Formula & Symmetry & Case & Method & Remark & Volume per atom [A^3/atom] & experiment \\
\hline
BaCu3O4 & Cmmm & - & DFT (r2SCAN) & - & 14.9 & volume 14.97 Å³/atom (diffraction) \\
SnCl3 & C2/m & at 6 GPa & PBEsol+D3 & doubtful: the cells may differ in a second way, such as a distortion that only some of them made, so their differences needn't come from the stated change & 22.1 & - \\
ordered ZnGeP1.5As0.5 & C2 & - & r2SCAN+SOC & - & 20.5 & - \\
CGaGd3 & Pm-3m & - & MACE-MPA-0 (machine-learned potential) & - & 23.6 & - \\
BGa4P4Sb & R3m & at a pressure of 3 GPa & PET-OMAD-S (machine-learned potential) & - & 19.0 & - \\
CuPt4 & I4/m & (001) in-plane biaxial strain of -0.8% & MEAM (force field) & - & 14.5 & - \\
Au3VSe4 & P-43m & +0.75% biaxial strain in the (110) plane & DFT (r2SCAN) & - & 27.4 & - \\
CaGeHfO5 & C2/c & - & hybrid DFT (HSE06) & - & 13.4 & - \\
ordered Sc2Se1.5S0.5Te & C2 & (010) in-plane biaxial strain of -2% & PET-MAD-S 1.6+D3(BJ) (machine-learned potential) & - & 25.3 & - \\
Ga2In2N3Sb & R3m & at a pressure of 4 GPa & hybrid DFT (HSE06) & - & 16.7 & - \\
Al2N3Sc & P3m1 & at a pressure of 16 GPa & DFT (PBEsol) & - & 10.8 & - \\
Co3Ni2PdPt6 & P-1 & - & EAM (force field) & - & 13.2 & - \\